Calculated properties

crystal  space group  system  method  remark  result  experimental value
Hg7Sn  Fm-3m  -  HSE06  -  E_form 0.05 eV atom⁻¹  -
orthorhombic titanium trialuminide  Pmmm, no. 47  -  HSE06  doubtful  Fermi-surface average of v_F 5.503 10⁵ m/s  -
orthorhombic B2Fe3Ni  Fmm2, no. 42  -  PBEsol  -  volume per atom 8.7 Å³/atom  -
cubic mercury telluride  F-43m, no. 216  under biaxial strain of -2.4% in the (001) plane  Stillinger-Weber (force field)  -  volume per atom 33.1 Å³/atom  unstrained HgTe (F-43m): volume 33.50 Å³/atom (diffraction)
Nb2O2I3Br  P1  -  r²SCAN+D3(BJ)  -  density 5.385 g/cm³; average nearest-neighbor distance 2.306 Å; length of lattice vector a 3.895 Å; b-axis lattice constant 7.435 Å; lattice parameter c 7.704 Å; average distance d_avg from Br to the 2 nearest atoms 2.596 Å  -
orthorhombic C4Hf2NbTa  Pmm2, no. 25  -  LDA  -  near-Fermi-level density of states (DOS, window half-width ≈ 0.2 eV) 0.287 states/eV per atom  -
Ba2CeRuO6  Fm-3m  -  HSE06  -  volume per atom 14.7 Å³/atom  -
211 MAX phase AlCTa2  -  under biaxial strain of +2.4% in the (10-10) plane  PBEsol  without LO-TO splitting  ω_max(Γ) 688 cm-1  -